First-principles data

compound, space group, system, lab value, method, remark, theoretical band gap [eV]
triclinic Ag4In4Te3Se5, P1, -, -, GGA-PBEsol, -, 0.00
orthorhombic tungsten arsenide WAs, Cmcm, -, -, HSE, -, 0.00
tetragonal rubidium chromium chloride Rb2CrCl4 (100) surface, I4/mmm, t_film = 5.0 Å, -, PBEsol+SOC, -, 0.17
orthorhombic titanium antimonide Ti5Sb (100) surface, Cmmm, t_film = 12.0 Å, -, r²SCAN, -, 0.00
tetragonal intermetallic TiRu3RhAl3 (110) surface, P4mm, t_film = 10.6 Å, -, r²SCAN, -, 0.00
trigonal TiSiC2 (11-20) surface, P3m1, t_film = 9.7 Å, -, HSE, -, 1.73
tetragonal zirconium bismuth oxide Zr2BiO2 (101) surface, I4/mmm, t_film = 3.5 Å, -, HSE, -, 0.00
rhombohedral scandium gallium nitride ScGaN2 (10-10) surface, R-3m, t_film = 4.5 Å, -, GAM, -, 0.00
monoclinic Ta3Mo3C4N2, P2, -, -, HSE, -, 0.00
tetragonal intermetallic TiTa5Pt2, P-4m2, -, -, vdW-DF3-opt1, -, 0.00
Zr4CoAg, P4/mmm, -, -, r²SCAN, -, 0.00
tetragonal intermetallic Ba2Au, I4/mcm, -, -, HSE, -, 0.00
orthorhombic intermetallic V11Cr (010) surface, Cmmm, t_film = 12.5 Å, -, HSEsol, -, 0.00
CaPbMoO5, Imm2, -, -, vdW-DF-C09, -, 2.28
Sc2Hf3N4, P-3m1, "(10-10) surface, 5.5 Å film", -, r²SCAN, -, 0.00
MgMoO4, C2/c, -, "MgMoO4 (C2/m): optical gap 4.97 eV (the energy at which the edge's Urbach tails converge, from 100 to 500 K, by optical absorption, on a single crystal)", HSE06+D3, -, 4.67
nickel silicide NiSi, -, "(001)-oriented slab, roughly 11 Å in thickness, outermost Ni sites occupied by Ir", -, LDA, -, 0.00
tetragonal intermetallic Ag2ZnIn (100) surface, I4/mmm, t_film = 4.1 Å, -, HSE, -, 0.00
Sc2BiTe, C2/m, -, -, HSE, -, 0.00
orthorhombic intermetallic FePt3Cu2 (010) surface, Cmmm, t_film = 17.5 Å, -, HSE, -, 0.00
hexagonal tungsten molybdenum carbide W3MoC4 (11-20) surface, P-6m2, t_film = 5.8 Å, -, HSE, -, 0.00
tetragonal intermetallic SrRuIrGa2, I-4m2, -, -, HSE03, -, 0.00
monoclinic intermetallic MnPdPt4, C2/m, -, -, HSE, not the ground state, 0.00
tetragonal scandium cobalt carbide ScCoC2 (100) surface, P4/nmm, t_film = 8.3 Å, -, GGA-PBEsol, -, 0.00
tetragonal intermetallic Ca4Zn3In, I4/mmm, -, -, HSE, -, 0.00
monoclinic hafnium chromium zinc nitride Hf5Cr3Zn4N4, Cm, -, -, HSE, -, 0.00
monoclinic GeSi7, C2/m, -, -, LDA, -, 0.00
monoclinic barium strontium rhenium oxide Ba2SrReO6, C2/m, -, -, HSE03, -, 0.00
Sc2FeAg, P4/mmm, "(110) surface, 4.4 Å film", -, WC, doubtful, 0.00
tetragonal intermetallic Ti4RhAg, P4/mmm, -, -, HISS, -, 0.00
monoclinic palladium nickel germanide PdNiGe2, P21/m, -, -, HISS, -, 0.00
trigonal hafnium cobalt nickel silicide Hf3Co2NiSi3 (11-20) surface, P3m1, t_film = 5.9 Å, -, HSE, -, 0.00